Relaxed structures from a DFT study of interstitial N in GeSe2 (I-42d)

They can include metastable forms and reference structures, such as a clean host or a free molecule. Learned potentials proposed many of the starting structures, and made any amorphous part.

A periodic cell (Ge32NSe64, charge -3), relaxed in r2SCAN+rVV10:
97
Lattice="0 -11.5864 -9.6418 -11.5864 0 -9.6418 11.5864 0 -9.6418" pbc="T T T"
Ge 0.002 -11.569 -28.899
Se -1.506 -10.054 -25.3
Ge 2.869 -8.72 -24.056
Se -4.419 -10.148 -23.025
Se -1.538 -7.284 -22.851
Se 1.444 -10.138 -22.807
Ge -2.879 -11.447 -21.685
Ge -2.915 -5.809 -21.616
Se 4.433 -10.179 -20.652
Se 1.453 -7.141 -20.584
Se -7.266 -10.191 -20.465
Se -1.497 -10.235 -20.37
Se -4.319 -7.24 -20.357
Se -1.485 -4.349 -20.418
Ge 5.833 -11.536 -19.313
Ge 0.037 -5.766 -19.277
Ge -5.815 -5.806 -19.203
Ge 5.789 -5.737 -19.12
Se 1.93 -9.558 -18.255
Se 4.138 -7.419 -18.194
Se -4.32 -10.154 -18.105
Se 1.477 -4.289 -18.106
Se -10.165 -10.121 -18.039
Se 7.18 -10.075 -18.03
Se -7.242 -7.279 -18.018
Se -1.294 -7.221 -17.988
Se -4.409 -4.353 -17.968
Se -1.418 -1.423 -18.027
Ge -5.777 -8.752 -16.863
Ge 11.548 -8.656 -16.87
Ge 0.33 -8.58 -16.875
Ge 5.655 -8.643 -16.874
Ge 0.032 -2.89 -16.854
Se 7.177 -7.153 -15.781
Se -1.101 -10.151 -15.738
Se -4.306 -7.313 -15.7
Se 4.422 -4.351 -15.748
Se -1.445 -4.304 -15.671
Se -7.427 -4.212 -15.726
Se 1.505 -1.478 -15.657
Se -7.251 -10.148 -15.629
Se -10.151 -7.273 -15.642
Se -4.379 -1.443 -15.649
Se 4.396 -10.09 -15.491
Se 1.491 -7.102 -15.424
Ge -2.718 -8.748 -14.624
Ge 8.561 -8.62 -14.497
Ge 2.997 -2.919 -14.49
Ge -2.889 -2.855 -14.448
Ge 8.7 -2.947 -14.377
Ge 2.929 -8.625 -14.349
Se -7.566 -1.434 -13.497
Se -4.201 -10.115 -13.335
Se -7.273 -7.199 -13.304
Se -1.436 -7.213 -13.332
Se -10.258 -4.396 -13.282
Se -4.333 -4.351 -13.314
Se 4.356 -1.418 -13.291
Se 1.529 -4.294 -13.238
Se -1.479 -1.408 -13.246
Se 1.433 -9.982 -13.089
Se 4.386 -7.216 -13.113
Se 7.228 -4.32 -13.113
Ge 2.834 -11.566 -12.056
Ge -2.927 -5.839 -12.095
Ge -8.658 -5.678 -12.095
Ge 2.918 -5.75 -11.985
Ge 2.845 -0.094 -11.98
Se -4.426 -1.405 -11.047
Se -4.397 -7.186 -10.864
Se -1.478 -4.353 -10.92
Se -7.199 -4.296 -10.895
Se -1.44 -10.138 -10.831
Se 1.418 -7.18 -10.841
Se -10.137 -1.432 -10.8
Se 7.309 -1.4 -10.839
Se 4.326 -4.327 -10.717
Se 1.469 -1.454 -10.725
Ge -5.75 -0.033 -9.676
Ge -0.048 -5.752 -9.64
Ge 0.211 -0.032 -9.028
Se -4.158 -4.094 -8.56
Se -1.482 -7.251 -8.48
Se 4.367 -1.372 -8.475
Se -1.515 -1.798 -8.413
Se -7.155 -1.422 -8.376
Se 1.381 -4.447 -8.311
Ge -5.655 -2.872 -7.233
Ge 5.725 -2.843 -7.211
Ge -0.103 -3.041 -7.053
Se 1.539 -0.39 -6.801
N 1.072 -2.062 -5.943
Se -4.342 -1.458 -5.864
Se -1.488 -4.509 -5.793
Ge 2.478 -2.845 -5
Se -1.391 -1.472 -3.618
Ge -2.834 0.001 -2.448

A periodic cell (Ge32NSe64, charge -1), relaxed in r2SCAN+rVV10:
97
Lattice="0 -11.5864 -9.6418 -11.5864 0 -9.6418 11.5864 0 -9.6418" pbc="T T T"
Se -1.617 -10.112 -25.38
Se 1.369 -10.255 -22.991
Se -1.522 -7.207 -22.901
Se -4.364 -10.107 -22.848
Ge -2.892 -11.585 -21.72
Ge -8.684 -11.511 -21.597
Ge -2.948 -5.798 -21.639
Se 4.344 -10.151 -20.617
Se 1.399 -7.281 -20.6
Se -1.415 -10.158 -20.532
Se -7.13 -10.118 -20.497
Se -4.377 -7.234 -20.418
Se -1.473 -4.378 -20.445
Ge 5.751 -11.563 -19.329
Ge 0.032 -5.835 -19.329
Ge -5.829 -5.838 -19.157
Ge -11.546 -11.259 -19.003
Se -4.255 -10.158 -18.128
Se 1.464 -10.148 -18.109
Se 7.169 -10.116 -18.101
Se -1.402 -7.253 -18.079
Se 4.306 -7.255 -18.135
Se 1.443 -4.359 -18.125
N -10.77 -9.848 -18.04
Se -7.228 -7.379 -17.989
Se -4.39 -4.304 -18.048
Se -1.379 -1.353 -18.006
Se -9.067 -10.184 -17.166
Ge 11.374 -8.658 -16.999
Ge 0.037 -8.704 -16.887
Ge 5.737 -8.673 -16.887
Ge -0.005 -2.932 -16.896
Ge -5.664 -8.753 -16.821
Se 4.327 -10.128 -15.651
Se -10.462 -7.278 -15.66
Se 1.464 -7.258 -15.665
Se -4.196 -7.246 -15.719
Se 4.395 -4.394 -15.67
Se -1.494 -4.341 -15.708
Se 1.474 -1.564 -15.661
Se -4.389 -1.424 -15.656
Se -1.372 -10.14 -15.639
Se 7.151 -7.232 -15.644
Se -7.279 -4.299 -15.645
Se -6.761 -10.212 -15.345
Ge -8.936 -9.005 -14.964
Ge -2.812 -8.681 -14.45
Ge 8.625 -8.666 -14.457
Ge 2.923 -2.99 -14.45
Ge -2.913 -2.875 -14.495
Ge 2.886 -8.698 -14.432
Ge 8.709 -2.88 -14.385
Se -7.498 -7.409 -13.568
Se -4.354 -4.328 -13.3
Se -1.456 -1.418 -13.324
Se -4.219 -10.151 -13.219
Se 1.444 -10.115 -13.197
Se 4.326 -7.273 -13.201
Se -1.414 -7.196 -13.249
Se 1.467 -4.415 -13.229
Se -10.187 -4.303 -13.221
Se 7.234 -4.305 -13.194
Se 4.327 -1.519 -13.237
Se -7.322 -1.434 -13.187
Ge -8.717 -5.915 -12.241
Ge -2.923 -5.781 -12.094
Ge 2.854 -0.015 -12.13
Ge -2.794 -11.568 -11.958
Ge 2.879 -5.851 -11.975
Se -4.416 -7.236 -10.964
Se -7.319 -4.446 -10.961
Se -1.46 -4.335 -10.91
Se -4.324 -1.45 -10.876
Se 4.323 -4.415 -10.77
Se 1.468 -1.452 -10.836
Se 7.278 -1.406 -10.813
Se -1.455 -10.04 -10.747
Se 1.433 -7.266 -10.733
Se -10.1 -1.165 -10.517
Ge -5.847 -5.811 -9.719
Ge 0.012 -0.009 -9.659
Ge -0.069 -5.78 -9.645
Ge -5.744 -0.017 -9.623
Se -1.623 -7.177 -8.547
Se -4.365 -4.412 -8.49
Se 4.32 -1.428 -8.472
Se 1.376 -4.347 -8.426
Se -7.171 -1.509 -8.444
Se -1.451 -1.419 -8.436
Ge -5.74 -2.946 -7.228
Ge -0.031 -2.875 -7.22
Ge 5.746 -2.855 -7.217
Se -1.477 -4.31 -6.007
Se -4.325 -1.484 -5.999
Se 1.425 -1.438 -6.026
Ge 2.841 -2.88 -4.785
Se -1.394 -1.466 -3.533

A periodic cell (Ge32NSe64, charge +1), relaxed in r2SCAN+rVV10:
97
Lattice="0 -11.5864 -9.6418 -11.5864 0 -9.6418 11.5864 0 -9.6418" pbc="T T T"
Ge -0.073 -11.488 -28.733
Se -1.513 -10.174 -25.347
Ge 2.762 -8.692 -24.126
Se 1.387 -10.166 -22.905
Se -4.321 -10.144 -22.911
Se -1.434 -7.244 -22.93
Ge -2.876 -11.583 -21.701
Ge 2.88 -11.577 -21.694
Ge -2.866 -5.796 -21.71
Ge 2.862 -5.824 -21.706
Se -7.173 -10.111 -20.531
Se -1.46 -10.144 -20.464
Se 4.323 -10.134 -20.494
Se 1.435 -7.252 -20.471
Se -4.321 -7.212 -20.491
Se -1.439 -4.358 -20.487
Ge -0.002 -11.585 -19.271
Ge 5.761 -11.583 -19.278
Ge -0.008 -5.801 -19.272
Ge 5.777 -5.814 -19.287
Ge -5.72 -5.734 -19.285
Se -4.343 -10.158 -18.087
Se 1.443 -10.14 -18.072
Se 7.194 -10.132 -18.077
Se -8.987 -10.02 -18.093
Se -7.203 -7.176 -18.116
Se -1.449 -7.245 -18.066
Se 4.327 -7.234 -18.064
Se -4.309 -4.282 -18.06
Se 1.43 -4.347 -18.072
N -10.787 -10.117 -18.024
Se -1.484 -1.448 -17.993
Ge 11.468 -8.767 -16.992
Ge -5.788 -8.678 -16.948
Ge -0.005 -8.697 -16.874
Ge 5.759 -8.692 -16.864
Ge -0.016 -2.921 -16.851
Se -10.188 -7.341 -15.859
Se -7.413 -10.174 -15.826
Se -1.46 -10.145 -15.686
Se 7.228 -7.258 -15.674
Se -7.247 -4.315 -15.653
Se 4.356 -4.34 -15.686
Se 1.432 -1.468 -15.663
Se 4.323 -10.139 -15.649
Se -4.44 -7.301 -15.596
Se 1.42 -7.257 -15.643
Se -1.452 -4.343 -15.626
Se -4.382 -1.437 -15.619
Ge -2.89 -8.716 -14.458
Ge 2.876 -8.697 -14.452
Ge 8.689 -8.678 -14.474
Ge -2.918 -2.894 -14.454
Ge 2.929 -2.887 -14.476
Se -7.314 -7.278 -13.34
Se 4.332 -7.26 -13.254
Se -1.475 -7.238 -13.276
Se -10.152 -4.356 -13.258
Se -4.358 -4.353 -13.262
Se 1.495 -4.331 -13.252
Se 7.282 -4.335 -13.252
Se -1.457 -1.458 -13.261
Se 4.336 -1.393 -13.288
Se -4.316 -10.136 -13.212
Se 1.413 -10.116 -13.221
Se -7.31 -1.447 -13.187
Ge -2.925 -5.807 -12.06
Ge 2.847 -11.554 -12.017
Ge 2.93 -5.787 -12.04
Ge 8.715 -0.01 -12.008
Se -4.388 -7.253 -10.881
Se 1.434 -7.217 -10.867
Se -7.253 -4.392 -10.884
Se -1.46 -4.364 -10.878
Se -4.343 -1.453 -10.889
Se 1.434 -1.43 -10.857
Se -1.483 -10.101 -10.764
Se 4.353 -4.333 -10.822
Se 7.233 -1.425 -10.83
Se -10.109 -1.283 -10.593
Ge -0.014 -5.782 -9.655
Ge -5.761 -0.045 -9.647
Se -1.496 -7.247 -8.518
Se -4.335 -4.382 -8.462
Se 1.428 -4.351 -8.438
Se -7.19 -1.497 -8.433
Se -1.448 -1.455 -8.446
Se 4.329 -1.449 -8.431
Ge -5.731 -2.928 -7.224
Ge -0.003 -2.89 -7.235
Ge 5.787 -2.873 -7.22
Se -1.444 -4.328 -6.026
Se -4.314 -1.464 -6.017
Se 1.443 -1.451 -6.029
Ge -2.861 -2.882 -4.797
Ge 2.87 -2.893 -4.809
Se -1.421 -1.436 -3.579

A periodic cell (Ge32NSe64, charge -2, atomic moments summing to 0.7 μB), relaxed in r2SCAN+rVV10:
97
Lattice="0 -11.5864 -9.6418 -11.5864 0 -9.6418 11.5864 0 -9.6418" pbc="T T T"
Ge -0.027 -8.743 -26.512
Se -1.461 -10.153 -25.263
Ge 2.877 -8.751 -24.059
Ge -2.934 -8.721 -24.061
Se -4.35 -10.216 -22.927
Se 1.459 -10.15 -22.78
Se -1.489 -7.34 -22.782
Ge -2.83 -11.547 -21.604
Ge -2.911 -5.838 -21.627
Se 4.427 -10.17 -20.588
Se -7.256 -10.233 -20.533
Se 1.487 -7.157 -20.541
Se -1.469 -4.357 -20.472
Se -4.346 -7.265 -20.399
Se -1.397 -10.33 -20.285
Ge 5.866 -11.555 -19.32
Ge 0.025 -5.764 -19.287
Ge -5.825 -5.826 -19.237
Se 1.741 -9.618 -18.317
Se -10.155 -10.167 -18.09
Se -4.367 -10.197 -18.12
Se 7.26 -10.099 -18.069
Se -7.263 -7.309 -18.071
Se 4.339 -7.262 -18.142
Se 1.468 -4.294 -18.109
Se -1.435 -1.445 -18.074
Se -1.364 -7.171 -18.009
Se -4.387 -4.389 -18.017
Ge -5.813 -8.769 -16.894
Ge 0.208 -8.593 -16.913
Ge 5.802 -8.641 -16.876
Ge 0.017 -2.89 -16.872
Ge 5.801 -2.944 -16.884
Se -1.202 -10.156 -15.755
Se -7.386 -4.242 -15.763
Se -10.146 -7.332 -15.667
Se -4.334 -7.331 -15.735
Se 7.29 -7.226 -15.675
Se 4.338 -4.371 -15.68
Se -1.451 -4.316 -15.689
Se -7.255 -10.179 -15.638
Se 4.41 -10.076 -15.614
Se -4.362 -1.461 -15.634
Se 1.461 -1.475 -15.643
Se 1.468 -7.14 -15.506
Ge -2.784 -8.765 -14.624
Ge 2.929 -8.642 -14.427
Ge 8.681 -3 -14.425
Ge -2.876 -2.876 -14.442
Ge 2.932 -2.906 -14.447
Se -7.535 -1.437 -13.563
Se -4.243 -10.164 -13.354
Se -1.433 -7.27 -13.351
Se -7.262 -7.221 -13.315
Se -10.252 -4.379 -13.316
Se -4.327 -4.388 -13.328
Se 4.355 -1.421 -13.294
Se 1.439 -10.024 -13.192
Se 4.379 -7.239 -13.176
Se 1.483 -4.324 -13.222
Se -1.447 -1.478 -13.201
Se 7.223 -4.356 -13.133
Ge -2.899 -5.867 -12.135
Ge -8.689 -5.717 -12.146
Ge 2.903 -5.796 -12.019
Ge 2.877 -0.087 -11.969
Se -4.395 -1.475 -10.959
Se -1.423 -10.173 -10.895
Se -4.385 -7.254 -10.916
Se 1.408 -7.253 -10.899
Se -1.496 -4.42 -10.885
Se -7.21 -4.312 -10.937
Se -10.151 -1.467 -10.881
Se 7.311 -1.432 -10.868
Se 4.315 -4.361 -10.768
Se 1.526 -1.527 -10.752
Ge -5.797 -5.781 -9.686
Ge -0.034 -5.838 -9.657
Ge -5.793 -0.08 -9.685
Ge 0.237 -0.189 -9.098
Se -1.462 -7.334 -8.484
Se -4.329 -4.321 -8.506
Se 4.419 -1.401 -8.478
Se -1.475 -1.888 -8.446
Se -7.231 -1.48 -8.422
Se 1.403 -4.525 -8.343
Ge 5.78 -2.877 -7.229
Ge -0.067 -3.117 -7.079
Se 1.499 -0.399 -6.892
N 1.105 -2.096 -6.007
Se -4.363 -1.55 -5.97
Se -1.506 -4.564 -5.846
Ge 2.522 -2.864 -5.062
Se -1.416 -1.494 -3.703
Ge -2.837 -0.035 -2.489
Ge 2.828 -0.009 -2.481
Ge 0.004 -0.024 -0.023

A periodic cell (Ge32NSe64, atomic moments summing to 0.7 μB), relaxed in r2SCAN+rVV10:
97
Lattice="0 -11.5864 -9.6418 -11.5864 0 -9.6418 11.5864 0 -9.6418" pbc="T T T"
Se -1.542 -10.206 -25.323
Ge 2.886 -8.75 -24.152
Se 1.442 -10.159 -22.917
Se -4.324 -10.13 -22.871
Se -1.445 -7.246 -22.94
Ge -8.692 -11.545 -21.651
Ge 2.863 -5.808 -21.717
Se -7 -10.157 -20.695
Se -1.423 -10.149 -20.501
Se 4.325 -10.146 -20.506
Se -4.329 -7.216 -20.493
Se 1.434 -7.249 -20.498
Se -1.444 -4.365 -20.507
Ge 5.771 -11.583 -19.293
Ge -5.75 -5.768 -19.26
Ge -0.006 -5.804 -19.293
Ge 5.769 -5.809 -19.297
Ge 11.455 -11.486 -19.15
Se -9.097 -10.02 -18.33
Se -4.318 -10.131 -18.093
Se 1.443 -10.138 -18.079
Se 7.203 -10.137 -18.086
Se 4.334 -7.251 -18.08
Se -7.211 -7.236 -18.101
Se -1.442 -7.246 -18.081
Se -4.321 -4.278 -18.082
Se 1.418 -4.333 -18.1
Se -1.529 -1.492 -18.072
N -10.881 -10.183 -18.041
Ge 11.476 -8.85 -16.969
Ge -5.767 -8.685 -16.888
Ge -0.001 -8.692 -16.877
Ge 5.77 -8.699 -16.87
Ge -0.032 -2.899 -16.887
Se -10.16 -7.437 -15.844
Se -1.438 -10.13 -15.662
Se 7.228 -7.266 -15.671
Se -4.321 -7.238 -15.698
Se 1.442 -7.247 -15.673
Se -7.25 -4.333 -15.674
Se -1.448 -4.339 -15.651
Se 4.335 -4.316 -15.706
Se 1.427 -1.447 -15.708
Se -7.107 -10.154 -15.576
Se 4.33 -10.134 -15.649
Se -4.381 -1.449 -15.616
Ge -2.894 -8.684 -14.475
Ge 2.882 -8.684 -14.459
Ge 8.685 -8.701 -14.47
Ge -2.906 -2.899 -14.457
Ge 2.886 -2.884 -14.494
Se -4.339 -10.141 -13.287
Se -7.306 -7.243 -13.321
Se -1.463 -7.241 -13.259
Se 4.333 -7.233 -13.27
Se -10.165 -4.364 -13.278
Se -4.34 -4.35 -13.251
Se 1.467 -4.343 -13.269
Se 7.258 -4.349 -13.27
Se -1.448 -1.465 -13.263
Se 4.321 -1.441 -13.282
Se 1.449 -10.114 -13.223
Se -7.31 -1.467 -13.216
Ge -2.908 -11.578 -12.058
Ge 8.704 -5.801 -12.078
Ge -2.872 -0.009 -12.054
Ge 2.882 -0.009 -12.058
Ge -2.908 -5.805 -12.048
Ge 2.911 -5.785 -12.044
Se -4.38 -7.245 -10.874
Se 1.443 -7.231 -10.857
Se -7.27 -4.375 -10.863
Se 7.217 -1.427 -10.868
Se -1.535 -10.102 -10.82
Se -1.457 -4.376 -10.83
Se 4.349 -4.354 -10.821
Se -4.274 -1.474 -10.833
Se 1.454 -1.452 -10.839
Se -10.151 -1.267 -10.661
Ge -5.727 -0.023 -9.66
Ge -0.01 -5.816 -9.628
Ge 0.009 -0.004 -9.64
Se -1.477 -7.266 -8.458
Se -4.361 -4.371 -8.461
Se -7.213 -1.426 -8.454
Se 1.43 -4.374 -8.418
Se -1.433 -1.449 -8.437
Se 4.344 -1.44 -8.429
Ge -5.777 -2.896 -7.262
Ge 0.001 -2.901 -7.233
Ge 5.788 -2.882 -7.22
Se -1.452 -4.332 -6.031
Se -4.335 -1.464 -6.039
Se 1.444 -1.461 -6.029
Ge -2.889 -2.891 -4.819
Ge 2.873 -2.91 -4.817
Se -1.454 -1.447 -3.597

A periodic cell (Ge32NSe64, charge +2, atomic moments summing to 0.7 μB), relaxed in r2SCAN+rVV10:
97
Lattice="0 -11.5864 -9.6418 -11.5864 0 -9.6418 11.5864 0 -9.6418" pbc="T T T"
Se -1.599 -10.242 -25.263
Ge 2.77 -8.73 -24.184
Ge -2.969 -8.714 -24.049
Se -4.352 -10.228 -22.851
Se 1.409 -10.188 -22.929
Se -1.46 -7.306 -22.894
Ge 2.883 -5.856 -21.743
Ge -2.858 -5.788 -21.718
Se -7.013 -10.142 -20.596
Se -1.437 -10.179 -20.469
Se 4.337 -10.144 -20.517
Se 1.445 -7.272 -20.51
Se -4.326 -7.208 -20.51
Se -1.419 -4.358 -20.505
Ge 5.776 -11.583 -19.297
Ge 0.022 -5.807 -19.304
Ge 5.78 -5.843 -19.29
Se -9.281 -9.223 -18.463
Se -4.305 -10.161 -18.099
Se 1.468 -10.149 -18.085
Se 7.203 -10.149 -18.066
N -10.87 -9.946 -18.075
Se 4.329 -7.259 -18.066
Se -1.419 -7.248 -18.092
Se -4.29 -4.277 -18.078
Se 1.453 -4.32 -18.129
Se -7.133 -7.079 -18.021
Se -1.41 -1.333 -17.989
Ge -5.773 -8.72 -16.954
Ge 11.323 -8.794 -16.869
Ge 0.018 -8.701 -16.894
Ge 5.758 -8.715 -16.863
Ge 5.839 -2.952 -16.859
Ge 0.018 -2.902 -16.885
Se -7.574 -10.127 -16.107
Se -10.299 -7.348 -15.789
Se -1.42 -10.158 -15.695
Se 1.444 -7.25 -15.669
Se 4.347 -4.373 -15.684
Se -1.441 -4.344 -15.706
Se 4.323 -10.16 -15.649
Se -4.424 -7.332 -15.616
Se 7.195 -7.278 -15.63
Se -7.206 -4.308 -15.64
Se 1.447 -1.498 -15.622
Se -4.339 -1.447 -15.635
Ge -2.869 -8.739 -14.481
Ge 2.88 -8.7 -14.479
Ge -2.886 -2.919 -14.471
Ge -8.695 -2.898 -14.447
Ge 2.932 -2.933 -14.448
Se -7.31 -7.307 -13.409
Se -1.468 -7.212 -13.333
Se -10.134 -4.368 -13.271
Se -4.331 -4.36 -13.264
Se 7.274 -4.355 -13.27
Se 4.355 -1.411 -13.315
Se -4.323 -10.139 -13.249
Se 1.443 -10.117 -13.22
Se 4.352 -7.311 -13.224
Se 1.492 -4.397 -13.207
Se -7.28 -1.463 -13.177
Se -1.425 -1.511 -13.243
Ge -2.923 -5.838 -12.065
Ge 2.901 -0.012 -12.07
Ge 2.914 -11.523 -12.031
Ge 2.952 -5.847 -12.018
Ge -2.848 -0.06 -12.03
Ge 8.69 -0.015 -12.036
Se -4.383 -7.283 -10.887
Se -7.23 -4.43 -10.913
Se -1.391 -4.438 -10.882
Se 1.464 -1.457 -10.864
Se -1.51 -10.075 -10.833
Se 1.365 -7.34 -10.84
Se 4.302 -4.346 -10.809
Se -4.296 -1.521 -10.845
Se 7.256 -1.442 -10.818
Se -10.021 -1.187 -10.534
Ge 5.895 -5.7 -9.683
Ge -5.708 -0.088 -9.629
Ge 0.033 -0.022 -9.632
Ge -0.048 -11.383 -9.519
Ge -0.062 -5.849 -9.543
Se -7.188 -1.507 -8.452
Se -1.407 -1.496 -8.459
Se -1.603 -7.26 -8.424
Se -4.342 -4.41 -8.448
Se 1.429 -4.421 -8.396
Se 4.35 -1.455 -8.45
Ge 0.011 -2.914 -7.207
Ge 5.807 -2.864 -7.226
Se -1.448 -4.336 -6.007
Se -4.328 -1.477 -6.029
Se 1.47 -1.461 -6.037
Ge -2.871 -2.883 -4.799
Se -1.429 -1.433 -3.591

A periodic cell (Ge32NSe64, charge -1), relaxed in r2SCAN+rVV10:
97
Lattice="0 -11.5864 -9.6418 -11.5864 0 -9.6418 11.5864 0 -9.6418" pbc="T T T"
Ge -0.015 -8.754 -26.502
Se -1.432 -10.174 -25.241
Ge 2.882 -8.74 -24.055
Ge -2.867 -8.737 -24.008
Se -4.238 -10.207 -22.772
Se 1.465 -10.143 -22.768
Se -1.44 -7.317 -22.755
Ge -2.896 -5.829 -21.618
Se -7.252 -10.234 -20.546
Se 4.433 -10.15 -20.53
Se 1.492 -7.135 -20.514
Se -1.47 -4.332 -20.463
Se -4.341 -7.255 -20.399
Se -1.269 -10.408 -20.173
Ge 5.903 -11.545 -19.299
Ge 0.022 -5.734 -19.274
Ge -5.812 -5.817 -19.225
Se 1.537 -9.676 -18.403
Se -10.139 -10.161 -18.091
Se -4.38 -10.201 -18.098
Se 7.304 -10.081 -18.07
Se -7.259 -7.299 -18.068
Se 4.391 -7.22 -18.088
Se 1.473 -4.279 -18.094
Se -1.421 -1.434 -18.064
Se -1.418 -7.113 -18.008
Se -4.362 -4.391 -18.002
Ge -5.818 -8.756 -16.882
Ge 0.088 -8.585 -16.911
Ge 5.852 -8.638 -16.859
Ge 0.029 -2.87 -16.854
Ge 5.786 -2.944 -16.878
Ge -5.77 -2.878 -16.847
Se -7.371 -4.25 -15.773
Se -1.283 -10.149 -15.746
Se 4.412 -10.081 -15.659
Se -4.341 -7.314 -15.722
Se 4.338 -4.365 -15.652
Se -1.436 -4.3 -15.668
Se -7.25 -10.172 -15.624
Se -10.153 -7.329 -15.649
Se 7.319 -7.255 -15.599
Se 1.483 -7.17 -15.602
Se 1.474 -1.451 -15.626
Se -4.335 -1.446 -15.61
Ge -2.827 -8.75 -14.585
Ge 2.929 -8.656 -14.463
Ge 8.677 -2.988 -14.436
Ge -2.857 -2.867 -14.418
Ge 2.925 -2.9 -14.432
Se -7.529 -1.416 -13.59
Se -4.26 -10.178 -13.337
Se -1.445 -7.277 -13.331
Se -7.271 -7.206 -13.305
Se -10.241 -4.359 -13.336
Se -4.316 -4.373 -13.31
Se 4.364 -1.44 -13.253
Se 1.432 -10.037 -13.239
Se 4.367 -7.235 -13.216
Se 1.48 -4.324 -13.209
Se -1.407 -1.497 -13.154
Se 7.237 -4.362 -13.147
Ge -2.895 -5.854 -12.119
Ge -8.696 -5.7 -12.142
Ge 2.905 -5.804 -12.02
Ge 2.921 -0.044 -11.973
Ge -2.773 -0.035 -11.861
Se -1.407 -10.172 -10.901
Se -4.38 -7.254 -10.913
Se 1.426 -7.272 -10.893
Se -1.478 -4.433 -10.861
Se -7.214 -4.299 -10.924
Se -10.151 -1.463 -10.894
Se -4.388 -1.508 -10.898
Se 7.321 -1.429 -10.865
Se 4.32 -4.369 -10.766
Se 1.576 -1.531 -10.751
Ge -0.025 -5.869 -9.65
Ge -5.797 -5.779 -9.709
Ge -5.805 -0.076 -9.671
Ge -11.569 -0.019 -9.662
Ge 0.313 -0.265 -9.133
Se -1.46 -7.341 -8.462
Se -4.356 -4.363 -8.473
Se 4.467 -1.406 -8.465
Se 1.415 -4.519 -8.366
Se -1.42 -1.79 -8.439
Se -7.245 -1.489 -8.426
Ge -0.047 -3.129 -7.092
Se 1.486 -0.398 -6.929
N 1.126 -2.093 -6.04
Se -4.343 -1.541 -6.01
Se -1.528 -4.546 -5.907
Ge 2.549 -2.859 -5.086
Se -1.412 -1.488 -3.719
Ge -2.826 -0.035 -2.485
Ge 2.825 -0.005 -2.497

A periodic cell (Ge16NSe32, charge -1), relaxed in r2SCAN+rVV10 with forces of up to 0.18 eV/Å left:
49
Lattice="-11.5864 0 0 0 -11.5864 0 -5.7932 -5.7932 9.6418" pbc="T T T"
Ge -0.042 -5.478 0.072
Ge -5.908 -11.679 0.21
N -10.825 -4.077 1.045
Se -4.315 -10.086 1.144
Se -1.46 -7.134 1.132
Se -10.228 -10.123 1.151
Se -7.256 -7.262 1.161
Se -4.4 -4.399 1.199
Se -7.47 -1.853 1.164
Se -1.572 -1.382 1.168
Se -9.106 -4.348 1.793
Ge -5.76 -8.67 2.334
Ge -11.653 -8.629 2.329
Ge -11.742 -2.944 2.25
Ge -5.855 -2.993 2.443
Se -4.387 -13.052 3.535
Se -7.237 -10.114 3.515
Se -10.148 -7.247 3.525
Se -10.309 -13.145 3.568
Se -13.08 -10.063 3.57
Se -4.401 -7.21 3.621
Se -13.139 -4.352 3.573
Se -6.988 -4.378 3.984
Ge -8.715 -8.709 4.736
Ge -8.795 -2.982 4.737
Ge -2.937 -8.639 4.795
Ge -2.952 -2.886 4.804
Se -10.175 -10.161 5.903
Se -13.107 -13.019 6
Se -7.364 -13.045 5.957
Se -4.368 -10.121 5.969
Se -7.324 -7.268 5.996
Se -13.079 -7.219 6.024
Se -10.233 -4.388 5.999
Se -4.351 -4.285 6.124
Ge -8.735 -11.567 7.171
Ge -14.508 -11.529 7.2
Ge -8.809 -5.838 7.218
Ge -14.491 -5.767 7.276
Se -12.927 -10.131 8.237
Se -7.289 -15.972 8.344
Se -10.153 -13.008 8.402
Se -7.34 -10.043 8.352
Se -15.965 -7.237 8.446
Se -13.038 -15.985 8.496
Se -10.225 -7.228 8.473
Se -15.949 -12.771 8.602
Ge -11.636 -11.59 9.594
Ge -5.869 -5.797 9.608

A periodic cell (Ge16NSe32, charge -1), relaxed in r2SCAN+rVV10 with forces of up to 0.14 eV/Å left:
49
Lattice="-11.5864 0 0 0 -11.5864 0 -5.7932 -5.7932 9.6418" pbc="T T T"
Ge -6.046 -5.889 0.002
Ge -11.539 -5.714 0.003
Ge -5.809 -11.595 0.051
Ge -11.55 -11.549 0.055
Se -1.464 -7.248 1.027
Se -4.395 -4.471 1.027
Se -10.098 -10.092 1.219
Se -7.229 -1.499 1.214
Se -1.389 -1.446 1.242
Se -4.42 -10.162 1.321
Se -7.435 -7.215 1.41
Se -10.091 -4.397 1.357
Ge -5.759 -3.02 2.337
Ge -11.572 -8.584 2.368
Ge -5.871 -8.648 2.449
Ge -11.548 -2.898 2.463
Se -4.319 -13.117 3.516
Se -12.957 -10.075 3.597
Se -4.34 -7.227 3.592
Se -13.013 -4.351 3.637
Se -10.134 -13.028 3.684
Se -7.254 -10.096 3.711
Se -7.221 -4.34 3.682
Se -10.203 -7.25 3.751
Ge -2.86 -8.664 4.759
Ge -2.905 -2.916 4.802
Ge -8.605 -14.409 4.869
Ge -8.747 -8.703 4.917
Se -4.324 -10.162 5.841
Se -7.097 -12.966 5.938
Se -13.07 -13.018 5.996
Se -13.042 -7.218 6.023
Se -7.259 -7.208 6.032
Se -4.339 -4.357 6.025
Se -10.067 -4.275 6.068
Se -10.055 -10.197 6.171
Ge -14.531 -11.554 7.178
Ge -14.48 -5.781 7.242
Ge -8.341 -11.412 7.33
Ge -8.668 -5.76 7.27
Se -6.804 -9.9 8.301
Se -15.911 -12.998 8.447
Se -13.021 -15.94 8.464
Se -7.237 -15.923 8.505
Se -10.464 -13.195 8.482
Se -13.194 -10.111 8.462
Se -15.923 -7.203 8.463
Se -10.11 -7.197 8.482
N -8.967 -12.184 8.845
